Computed values

With PBE+SOC, we obtain for RhCu in P-6m2 (keeping the NiCu lattice) a density of states within about 0.2 eV of the Fermi level of 1.198 states/eV per atom and a mean Fermi velocity of 3.044 10⁵ m/s.
With vdW-DF2, we obtain for HfTiMo2C4 in C2/m (uniaxial strain ε = -2% along [010]) a density of states within about 0.2 eV of the Fermi level of 0.300 states/eV per atom.
Calculations on CoPtNi2Si4 in Pm (+2.4% biaxial strain in the (001) plane) with GGA-PBEsol yield a density of states within about 0.2 eV of the Fermi level of 0.290 states/eV per atom, an energy relative to the unstrained cell of 13.89 meV/atom and a mean in-plane stress, positive in tension of 7.044 GPa.
In the lab, Ti (P63/mmc) shows a plasma energy of 2.52 eV (Drude fit by eye to infrared optical constants). With LDA, we obtain for α-Ti in P63/mmc a density of states within about 0.2 eV of the Fermi level of 1.083 states/eV per atom, a mean Fermi velocity of 2.699 10⁵ m/s, a Drude plasma energy (mean over directions) of 4.064 eV, a Drude plasma energy (in the basal plane) of 4.026 eV, a Drude plasma energy (along c) of 4.140 eV and a resistivity times mean free path, ρλ (mean over directions) of 10.88 10⁻¹⁶ Ω m².
With r²SCAN, we obtain for AlZrCN in P4/mmm (+1.5% biaxial strain in the (001) plane) a density of states within about 0.2 eV of the Fermi level of 0.227 states/eV per atom, an energy relative to the unstrained cell of 7.713 meV/atom and a mean in-plane stress, positive in tension of 7.125 GPa.
Calculations on SbNbTe4 in Cmmm with GGA-PBE yield a density of states within about 0.2 eV of the Fermi level of 0.476 states/eV per atom.
Calculations on Mg2ZnSi2 in P2/c with r²SCAN (remark: doubtful) yield a density of states within about 0.2 eV of the Fermi level of 0.151 states/eV per atom.
Calculations on In3Ga2Sb5 in R3m (-3% biaxial strain in the (0001) plane, other dimensions held) with LDA yield a density of states within about 0.2 eV of the Fermi level of 0.025 states/eV per atom, an energy relative to the unstrained cell of 22.27 meV/atom and a mean in-plane stress, positive in tension of -4.074 GPa.